At the SOGGA11 level, Cu3AgRh2 (space group No. 123) shows a V/N of 14.1 Å^3/atom.

At the DFT-LDA level, HgAgPSe4 (space group No. 7) shows a V/N of 23.4 Å^3/atom.

According to PET-OMat-S (machine-learned potential), SnNi8 (space group No. 139) has a V/N of 11.7 Å^3/atom.

According to MACE-MPA-0 (machine-learned potential), PbCdTeO6 (space group No. 149) has a V/N of 14.1 Å^3/atom.

At the DFT (PBEsol) level, Pt2RbKCs2C4 (space group No. 8) ((010) biaxial strain, ε = -1%) shows a V/N of 26.2 Å^3/atom.

According to vdW-DF-cx, BaNiSn3 (space group I4mm) (-2% biaxial strain in the (001) plane) has a V/N of 24.4 Å^3/atom.

According to optPBE-vdW, Cu2HfZr3 (space group No. 123) has a V/N of 19.4 Å^3/atom.

According to PET-MAD-S 1.6 (machine-learned potential), PNO (space group I212121) has a V/N of 12.5 Å^3/atom.

According to r2SCAN meta-GGA, Ba4PI4Br (space group C2/m) (-1.6% biaxial strain in the (100) plane) has a V/N of 45.3 Å^3/atom.

According to HSE06 hybrid DFT, RbScSbH (space group P3m1) has a V/N of 31.7 Å^3/atom.

At the r2SCAN+D3(BJ) level, SnHgAg2S4 (space group No. 121) shows a V/N of 24.3 Å^3/atom.

At the HSE06+D3 level, N2O (nitrous oxide) (space group No. 62) (external pressure of 2 GPa) shows a V/N of 13.5 Å^3/atom.

At the r2SCAN meta-GGA level, L12 NiAu3 (space group Pm-3m) shows a V/N of 15.8 Å^3/atom.

According to HSE06 hybrid DFT, AlPTe3Se (space group P1) has a V/N of 32.5 Å^3/atom.

According to r2SCAN meta-GGA, La3Y3Zn3Mg2Al (space group Imm2) has a V/N of 26.4 Å^3/atom.

According to HSEsol, PbTa2 (space group No. 139) has a V/N of 19.2 Å^3/atom.

At the r2SCAN meta-GGA level, In4As2NP (space group No. 8) shows a V/N of 24.1 Å^3/atom.

According to DFT (PBEsol), B2AlInPAs3 (space group Cm) has a V/N of 18.5 Å^3/atom.

As measured, unstrained MgLa2TiO6 (P21/c) has a volume of 12.10 Å³/atom (diffraction). At the CHGNet 0.3.0+D3(BJ) (machine-learned potential) level, MgLa2TiO6 (space group C2/m) (+2.4% uniaxial strain along [001]) shows a V/N of 12.2 Å^3/atom.

According to r2SCAN+SOC, InAgAuCu (space group No. 131) has a V/N of 16.9 Å^3/atom.

According to PET-MAD-S 1.6+D3(BJ) (machine-learned potential), Sn2ZrS3Se3 (space group No. 156) has a V/N of 24.5 Å^3/atom.

According to PET-OMat-S (machine-learned potential), Cu2GeTe3 (copper germanium telluride) (space group No. 44) (-0.75% uniaxial deformation along [001]) has a V/N of 27.5 Å^3/atom.

At the DFT (PBEsol) level, AlPtMo3Nb3 (space group No. 25) shows a V/N of 15.9 Å^3/atom.

Experimentally, unstrained SrO2 (I4/mmm) has a volume of 13.76 Å³/atom (diffraction). According to r2SCAN meta-GGA, SrO2 (space group Cmcm) (-1% uniaxial strain along [100]) has a V/N of 17.3 Å^3/atom.